We ran DFT-r2SCAN on ordered CoGe0.25Si0.75 (R3, #146) (+2% uniaxial strain parallel to [11-20]) and found that its ΔE vs. the undeformed cell is 3.933 meV per atom and its tension-positive uniaxial stress is 5.740 GPa. When an atomically thin sheet of W2MoS6 (biaxial in-plane strain ε = +0.5%) is calculated with rVV10, the calculated E_g^dir is 1.807 eV. When an atomically thin sheet of BiSbTe3 (biaxial in-plane strain ε = +1%) is calculated with PBE0@PBE, the calculated E_g^dir is 1.937 eV. We ran DFT-PBEsol on Ni3Cu3Sn2 (Pm, #6) and found that its V/N is 13.0 Å³ per atom. When Sr2TiSnO6 (Amm2, #38) is calculated with HSEsol, the calculated electronic band gap is 3.90 eV. When GaLuO3 (R3, #146) is calculated with PET-MAD-S 1.6 (machine-learned potential), the compression modulus is 153 GPa. When K5AgSe3 (P-62m, #189) is calculated with DFT-PBEsol, the heat of formation is -0.83 eV atom⁻¹. When ZrTaSi4 (F222, #22) (fixed TiTaSi4 cell) is calculated with DFT (LDA), the average distance from each atom to its closest neighbor is 2.512 Å and the mean bond length between the Zr site and its 14 nearest neighbours is 2.814 Å. We ran DFT-HSE06 on BeCdNF (P3m1, #156) (at 5 gigapascals) and found that its calculated electronic band gap is 0.00 eV. We ran DFT-PBEsol on ThCr2Si2-type BaNi2As2 (+3% uniaxial strain parallel to [001]) and found that its calculated electronic band gap is 0.00 eV. When unstrained BaNi2As2 (I4/mmm) is measured, the band gap is 0 eV (metallic, no gap). When YIn2GaO6 (R3, #146) is calculated with MACE-MPA-0 (machine-learned potential), the lowest zone-center optical phonon frequency (negative if imaginary) is 127.9 cm-1. When PtPdSe4 (P21/c, #14) (+3% uniaxial strain parallel to [010]) is calculated with rev-vdW-DF2 (remark: doubtful), the cell parameter along the b axis is 8.025 Å. We ran PET-MAD-S 1.6 (machine-learned potential) on InAl2Sb3 (P3m1) and found that its V/N is 31.2 Å³ per atom. We ran DFT-PBE on K6Si2O7 (P21/c) (+3% biaxial strain in the (100) plane) and found that its ΔE vs. the undeformed cell is 6.821 meV per atom and its average in-plane normal stress (+ tensile, − compressive) is 2.133 GPa. We ran DFT-PBE on Sn3SiO8 (P2) and found that its m_e* is 0.17 m₀. We ran DFT-PBE on CoRh (P4/mmm, #123) and found that its magnetic moment per atom is 0.95 μ_B/atom. When ilmenite NaSbO3 (-0.5% (0001) biaxial strain) is calculated with DFT-HSE06, the calculated E_g^dir is 4.736 eV. As measured, unstrained NaSbO3 (ilmenite, R-3) has a band gap of 3.6 eV. We ran DFT-PBEsol on La2PbS4 (I-42d, #122) (-2.4% (110) biaxial strain) and found that its hole effective mass (harmonic mean over directions) is 0.770 m₀, its ΔE vs. the undeformed cell is 10.12 meV per atom and its average in-plane normal stress (+ tensile, − compressive) is -2.873 GPa. We ran DFT-r2SCAN on ordered Mg0.25Zn0.75O (Pm, #6) and found that its m_e* is 0.24 m₀. When GeSi2O6 (C222, #21) (-2% uniaxial strain parallel to [001]) is calculated with DFT (LDA), the V/N is 14.3 Å³ per atom. When Nb2TiWO8 (Cm, #8) (-0.75% uniaxial strain parallel to [001]) is calculated with DFT-PBEsol, the V/N is 12.4 Å³ per atom. When hexagonal-diamond Ge (-1% uniaxial strain parallel to [11-20]) is calculated with PET-MAD-S 1.6 (machine-learned potential), the lowest zone-center optical phonon frequency (negative if imaginary) is 60.97 cm-1. We ran DFT-PBE on Fe2Co3Pt3 (Fmmm, #69) (fixed Fe2Co3Ni3 cell) and found that its magnetic moment per atom is 1.27 μ_B/atom. We ran PET-MAD-S 1.6 (machine-learned potential) on ordered Mg0.5Zn0.5O (Pmn21, #31) (-0.8% (001) biaxial strain) and found that its ΔE vs. the undeformed cell is 0.994 meV per atom and its average in-plane normal stress (+ tensile, − compressive) is -1.707 GPa.